First-principles data

DFT (PBEsol) gives the In_Sn defect (site 2 of 4) in La3 Sn7 (Cmmm) (14.3% In doping) a mean density of states in a window of roughly ±0.4 eV centred on E_F of 0.571 states/eV per atom.
AM05 predicts that Zr substituting for Ti in TiNbSi4 (F222) (25% Zr) has a mean density of states in a window of roughly ±0.4 eV centred on E_F of 0.267 states/eV per atom.
DFT (PBEsol) predicts that the C_N defect in delta′-Ti2N (25% C doping) has a mean density of states in a window of roughly ±0.4 eV centred on E_F of 0.508 states/eV per atom.
rev-vdW-DF2 gives the Vac_Ta^× defect in Ir1 Nb1 Ta2 (Fm-3m) (calculated in a cell of 32 atoms) a mean density of states in a window of roughly ±0.4 eV centred on E_F of 0.670 states/eV per atom.
DFT (PBEsol) gives the Fe_Mn defect in Mn1 S2 Zn1 (P4/mmm) (1-in-8 replacement) a mean density of states in a window of roughly ±0.4 eV centred on E_F of 0.392 states/eV per atom, a degree of spin polarisation around E_F of -26.49 %, a net spin magnetisation per cell of 33.94 μB and a max. atomic spin moment m_s of 3.893 μB.
DFT (PBE) predicts that the Vac_C^× defect in C1 N2 Ti3 (P-3m1) (calculated in a cell of 24 atoms) has a mean density of states in a window of roughly ±0.4 eV centred on E_F of 0.393 states/eV per atom.
rev-vdW-DF2 predicts that the Fe_Ti defect in Mo1 S3 Te1 Ti1 (P3m1) (1-in-4 replacement) (remark: doubtful) has a mean density of states in a window of roughly ±0.4 eV centred on E_F of 0.329 states/eV per atom.
DFT (PBE) gives the Bi_Si defect (site 3 of 3) in Ge1 Pd2 Pt2 Si3 (Pm) (with 8.33% bismuth and -1.6% equibiaxial strain parallel to (001) in the ordered crystal's frame) a mean density of states in a window of roughly ±0.4 eV centred on E_F of 0.319 states/eV per atom.
DFT (r2SCAN) predicts that the Ta_Nb^× defect in C4 Hf1 Nb1 Ta2 (Cmmm) (calculated in a cell of 32 atoms) has a mean density of states in a window of roughly ±0.4 eV centred on E_F of 0.286 states/eV per atom.
RPBE gives C1 N3 Nb2 Ta2 (P3m1) a mean density of states in a window of roughly ±0.4 eV centred on E_F of 0.327 states/eV per atom.
DFT (PBEsol) predicts that Ge1 Si7 (R3) (-1.5% biaxial strain in the (0001) plane ({111} of the parent cubic lattice)) has a mean density of states in a window of roughly ±0.4 eV centred on E_F of 0.141 states/eV per atom.
BLYP predicts that the Cr_Nb defect (12-fold site) in B4 Nb3 (Immm) (-2% equibiaxial strain parallel to (001), Cr doping level 16.7%) has a mean density of states in a window of roughly ±0.4 eV centred on E_F of 0.364 states/eV per atom, a degree of spin polarisation around E_F of 5.81 %, a net spin magnetisation per cell of 0.999 μB and a max. atomic spin moment m_s of 1.027 μB.
DFT (PBE) gives the Pd_Pt defect in Hg4 Pt1 (Im-3m) (1-in-5 replacement) a mean density of states in a window of roughly ±0.4 eV centred on E_F of 0.106 states/eV per atom.
DFT (PBEsol) predicts that Bi1 H6 In1 (P4/mmm) has a mean density of states in a window of roughly ±0.4 eV centred on E_F of 0.109 states/eV per atom.
In experiments on Ba1 Ge1 Mn1 (P4/nmm), the ordered moment is 3.7 μB (powder, for Mn, neutron diffraction). DFT-LDA gives Ba1 Ge1 Mn1 (P4/nmm) a mean density of states in a window of roughly ±0.4 eV centred on E_F of 0.907 states/eV per atom, a degree of spin polarisation around E_F of -25.62 % and a max. atomic spin moment m_s of 2.101 μB.
DFT (r2SCAN) predicts that B1 Ni2 (I4/mcm) has a mean density of states in a window of roughly ±0.4 eV centred on E_F of 0.587 states/eV per atom.
TPSS gives the Vac_Sc^× defect in Cl3 Cs1 Sc1 (P63/mmc) (calculated in a cell of 30 atoms) (remark: doubtful: the average over energy may be far from the value at the Fermi level itself, and can even change the other way) a mean density of states in a window of roughly ±0.4 eV centred on E_F of 0.148 states/eV per atom.
DFT (PBEsol) predicts that Nb2 Pt2 S1 Se7 (Pm) has a mean density of states in a window of roughly ±0.4 eV centred on E_F of 0.412 states/eV per atom.
RPBE predicts that Hf1 Nb1 O4 (P-4m2) (remark: doubtful) has a mean density of states in a window of roughly ±0.4 eV centred on E_F of 0.525 states/eV per atom.
WC gives the Te_Cl defect in a sheet of As1 Cl1 Fe2 (11.1% Te doping) a mean density of states in a window of roughly ±0.4 eV centred on E_F of 0.523 states/eV per atom, a degree of spin polarisation around E_F of 26.38 %, a net spin magnetisation per cell of 41.98 μB and a max. atomic spin moment m_s of 2.395 μB.
rev-vdW-DF2 predicts that Pt1 Se2 Te2 Ti1 (P-3m1) has a mean density of states in a window of roughly ±0.4 eV centred on E_F of 0.588 states/eV per atom, a degree of spin polarisation around E_F of 20.53 % and a max. atomic spin moment m_s of 0.269 μB.
DFT (PBE) gives S substituting for C in Mo3CP2 (R32) (1 in 4) a mean density of states in a window of roughly ±0.4 eV centred on E_F of 0.438 states/eV per atom.
DFT (PBE) predicts that the Ta_Ru^× defect in Ru3 Ta1 (Pm-3m) (calculated in a cell of 32 atoms) has a mean density of states in a window of roughly ±0.4 eV centred on E_F of 1.079 states/eV per atom.
DFT (r2SCAN) gives the Ru_Co defect in B4 Co1 Mn1 (Pmm2) (1-in-4 replacement) a mean density of states in a window of roughly ±0.4 eV centred on E_F of 0.276 states/eV per atom.
DFT (r2SCAN) predicts that the C_P defect in pyrite-type SiP2 (Pa-3) (1-in-16 replacement) has a mean density of states in a window of roughly ±0.4 eV centred on E_F of 0.151 states/eV per atom.
DFT (PBEsol) predicts that Al2 Cu1 (Pmmm) has a mean density of states in a window of roughly ±0.4 eV centred on E_F of 0.330 states/eV per atom.
DFT (PBE) gives Si1 Zr2 (I4/mcm) a mean density of states in a window of roughly ±0.4 eV centred on E_F of 0.584 states/eV per atom.
DFT (r2SCAN) predicts that the Vac_O^× defect (site 1 of 2) in trirutile Fe2TeO6 (calculated in a cell of 36 atoms) (remark: not the ground state) has a mean density of states in a window of roughly ±0.4 eV centred on E_F of 0.216 states/eV per atom, a degree of spin polarisation around E_F of 7.60 %, a net spin magnetisation per cell of 38.23 μB and a max. atomic spin moment m_s of 3.903 μB.
DFT (PBEsol) gives the Vac_Si^× defect (8-fold site) in La1 Mg4 Si3 (P4/mmm) (calculated in a cell of 32 atoms) a mean density of states in a window of roughly ±0.4 eV centred on E_F of 0.333 states/eV per atom.
DFT (PBEsol) predicts that La3 Si2 (P4/mbm) has a mean density of states in a window of roughly ±0.4 eV centred on E_F of 1.037 states/eV per atom.
DFT-LDA predicts that Bi substituting for Te in a sheet of ZrSeTe (under -2% of biaxial strain in its plane, 25% Bi) has a mean density of states in a window of roughly ±0.4 eV centred on E_F of 0.398 states/eV per atom.
MS2 gives Si4GeC (Pm) a mean density of states in a window of roughly ±0.4 eV centred on E_F of 0.201 states/eV per atom.